Nb4BPTe2 (P-3m1), +1.5% biaxial strain in the (0001) plane
functional: PBE
lattice constant a: 3.662 Å
lattice constant c: 12.64 Å
density: 7.562 g/cm³
mean distance to the nearest neighbour: 2.528 Å
shortest distance from P to its first shell of neighbours: 2.436 Å
longest distance from P to its first shell of neighbours: 2.436 Å

monoclinic InB4Sb5 (Cm)
functional: r2SCAN
density of states within about 0.2 eV of the Fermi level: 0.060 states/eV per atom

tetragonal EuNb2O6 (P4/mmm), +2% uniaxial strain along [001], other dimensions held
functional: PBEsol
largest spin moment on one atom: 6.423 μB
energy relative to the unstrained cell: 6.046 meV/atom
uniaxial stress, positive in tension: 7.348 GPa

rhombohedral Y3Sc3InN7 (R3m), -1.5% biaxial strain in the (0001) plane
functional: PET-OMat-S (machine-learned potential)
volume: 12.8 Å³/atom

tetragonal BiTaO4 (bismuth tantalate) (I41/amd), -2% uniaxial strain along [001]
functional: PBEsol
volume: 15.5 Å³/atom
experiment: unstrained BiTaO4 (Pnna): volume = 13.72 Å³/atom (diffraction)

rhombohedral HfWCSn (R3m)
functional: PBE
calculated band gap: 0.00 eV

cubic RhCo (Fd-3m)
functional: PBEsol
remark: doubtful: it includes the strain energy of another functional's geometry
energy relative to the R-3m order: -12.12 meV/atom

tetragonal Ag2SnBr4Cl2 (I4/mmm)
functional: PBEsol
remark: doubtful
hole mass (harmonic mean over directions): 1.196 m_e

rhombohedral Sc3AlO6 (R3)
functional: LDA
remark: doubtful
hole mass (harmonic mean over directions): 1.312 m_e

orthorhombic GeZrO4 (Cmmm)
functional: PBEsol
density: 5.663 g/cm³
mean distance to the nearest neighbour: 1.942 Å
lattice constant a: 6.537 Å
lattice constant b: 6.679 Å
lattice constant c: 3.060 Å
mean distance from the Ge site to its 6 nearest neighbours: 1.937 Å

trigonal ordered Si0.125Ge0.875 (P3m1), -1.5% uniaxial strain along [0001]
functional: LDA
volume: 21.6 Å³/atom

ZrTe2 (zirconium ditelluride), 2D sheet, -0.5% uniaxial strain along a shortest lattice vector
functional: PBE
density of states within about 0.2 eV of the Fermi level: 0.307 states/eV per atom
energy relative to the unstrained cell: 0.153 meV/atom
uniaxial stress, positive in tension: -0.170 N/m

orthorhombic ordered Ir2Ge0.75Si0.25 (Pmm2)
functional: revTPSS
remark: doubtful: it includes the strain energy of another functional's geometry
energy of formation: -0.16 eV/atom

Ba7CaZr8O24 (Pm-3m)
functional: rigid-ion Morse (force field)
lowest optical phonon at the zone centre (negative if imaginary): -47.58 cm⁻¹

trigonal SrAl2NbO6 (P-3m1)
functional: MACE-MPA-0 (machine-learned potential)
bulk modulus: 143 GPa

monoclinic Zr2CN (C2/m)
functional: revPBE
density of states within about 0.4 eV of the Fermi level: 0.283 states/eV per atom

SnGeSi2O8 (Pm), -0.75% biaxial strain in the (001) plane
functional: r²SCAN+D3(BJ)-ATM
volume: 9.1 Å³/atom

tetragonal CdAlGaTe4 (I-4)
functional: PBE
calculated smallest direct gap: 1.613 eV

tetragonal ordered In0.5Ga0.5N (P-4m2)
functional: PET-OMat-S (machine-learned potential)
elastic constant C44: 104.6 GPa

MnFeNi6 (P4/mmm), +3.6% biaxial strain in the (110) plane
functional: MACE-MPA-0 (machine-learned potential)
volume: 11.9 Å³/atom

ZnHgTe2 (R3m), +2% biaxial strain in the (0001) plane
functional: PBE
strain normal to the (0001) plane: -1.311 %

CuPt-ordered In0.5Al0.5P, at 0.5 GPa
functional: PBEsol
remark: without LO-TO splitting
top optical phonon: 421 cm-1

orthorhombic GeBi2Se2Te2 (Imm2)
functional: PBEsol
density: 7.130 g/cm³
mean distance to the nearest neighbour: 2.778 Å
lattice constant a: 5.920 Å
lattice constant b: 5.986 Å
lattice constant c: 11.88 Å
mean distance from the Bi site to its first shell of neighbours: 2.965 Å

orthorhombic TaW2 (Fmmm), -1.2% uniaxial strain along [001]
functional: MACE-MPA-0 (machine-learned potential)
volume: 16.7 Å³/atom

rhombohedral Sc2Hf3C4O (R3m)
functional: MACE-MPA-0 (machine-learned potential)
remark: without LO-TO splitting
top optical phonon: 645 cm-1

orthorhombic HgInSnO4 (Pmc21)
functional: MACE-MPA-0 (machine-learned potential)
volume: 14.6 Å³/atom

NaFeAs (P4/nmm), -3% biaxial strain in the (001) plane, other dimensions held
functional: PBE
mean distance to the nearest neighbour: 2.551 Å
shortest distance from Na to its first shell of neighbours: 2.923 Å
longest distance from Na to its first shell of neighbours: 3.128 Å

CaHfAg2Sn4 (P4/mmm), -1% uniaxial strain along [110]
functional: PBEsol
lattice constant a: 4.516 Å
lattice constant c: 8.568 Å
density: 8.641 g/cm³
mean distance to the nearest neighbour: 3.076 Å
shortest distance from Ag to its first shell of neighbours: 3.044 Å
longest distance from Ag to its first shell of neighbours: 3.212 Å

orthorhombic ordered PtGe0.25Si0.75 (Pmn21), +1.2% biaxial strain in the (010) plane
functional: SevenNet-l3i5 (machine-learned potential)
energy relative to the unstrained cell: 1.617 meV/atom
mean in-plane stress, positive in tension: 1.366 GPa

Hg (C2/m)
functional: optB88-vdW
energy relative to the P6/mmm structure: -1.52 meV/atom

ordered Sn0.5Ge0.5Se, 2D sheet
functional: PBEsol+SOC
hole mass (harmonic mean over directions): 0.142 m_e

trigonal VMoSe3S (P3m1)
functional: PBEsol
net moment: 0.14 μB/atom